Simulation summary

[r2SCAN+U] orthorhombic Bi1 Cu2 O6 P1 [Pnma, orthorhombic]: volume = 11.9 Å³ per atom; vs experiment: volume 11.86 Å³/atom (diffraction)
[r2SCAN+U] orthorhombic Cs1 F6 Fe1 V1 [Imma, orthorhombic]: volume = 16.1 Å³ per atom
[r2SCAN] tetragonal N1 Pa1 S1 [P4/nmm, tetragonal]: volume = 16.4 Å³ per atom
[r2SCAN] Pd5GaSb [P4/mmm]: volume = 16.5 Å³ per atom
[r2SCAN+rVV10] orthorhombic As1 K2 Te2 [Pnma, orthorhombic]: volume = 36.9 Å³ per atom; vs experiment: volume 37.60 Å³/atom (diffraction)
[r2SCAN] hexagonal Ga1 Pd1 Sc1 [P63/mmc, hexagonal]: volume = 17.1 Å³ per atom
[r2SCAN] tetragonal Ag1 Au4 Si3 Sr2 [P-4m2, tetragonal]: volume = 20.7 Å³ per atom
[r2SCAN+U] trigonal Ce1 Ir1 Mn1 O6 [P-31c, trigonal]: volume = 12.2 Å³ per atom
[r2SCAN] rhombohedral In3 K3 O8 Rh1 [R-3m, rhombohedral]: volume = 14.9 Å³ per atom
[r2SCAN] tetragonal Fe2 Ir9 Ru1 [P4/mmm, tetragonal]: volume = 13.9 Å³ per atom
[r2SCAN] Y2Ir4InSn3 [P-4m2]: volume = 20.9 Å³ per atom
[r2SCAN] tetragonal Ca3 Ga4 La1 [P4/mmm, tetragonal]: volume = 25.0 Å³ per atom
[r2SCAN] NaYCd2O4 [I4/mmm]: volume = 13.1 Å³ per atom
[r2SCAN+rVV10] Ag6SeCl12 [R-3]: volume = 23.1 Å³ per atom
[r2SCAN+U] monoclinic Ca2 Co1 O6 V1 [P21/m, monoclinic]: volume = 10.8 Å³ per atom
[r2SCAN] monoclinic F6 Rb1 Tl3 [P21/c, monoclinic]: volume = 20.5 Å³ per atom
[r2SCAN] monoclinic Ca8 Ge2 Sn1 [C2/m, monoclinic]: volume = 31.6 Å³ per atom
[r2SCAN] monoclinic B1 Bi1 O4 Sr1 [C2/m, monoclinic]: volume = 14.1 Å³ per atom
[r2SCAN+rVV10] orthorhombic H2 O1 [C2221, orthorhombic]: volume = 8.5 Å³ per atom; vs experiment: volume 8.13 Å³/atom (diffraction)
[r2SCAN+rVV10] C12H15N3O [P-1]: volume = 8.6 Å³ per atom
[r2SCAN+U] double perovskite Y2CoRuO6: volume = 11.4 Å³ per atom
[r2SCAN+U+rVV10] monoclinic C2H9MnNO7P2 [Cc, monoclinic]: volume = 8.6 Å³ per atom; vs experiment: volume 8.79 Å³/atom (diffraction)
[r2SCAN] tetragonal Mo2 Nb1 V3 [P4/mmm, tetragonal]: volume = 14.8 Å³ per atom
[r2SCAN+rVV10] triclinic (C4H10O2N)Cl·H2O [P1, triclinic]: volume = 8.7 Å³ per atom; vs experiment: volume 9.24 Å³/atom (110 K, diffraction)